When unstrained C10H4N2S2 (P-1) is measured, the volume is 12.78 Å³/atom (173 K, diffraction). Within HSE06+D3, C$_{10}$H$_{4}$N$_{2}$S$_{2}$ (P-1) ((010)-plane biaxial strain: +1%) is found to have an atomic volume of 13.1 Å³ per atom.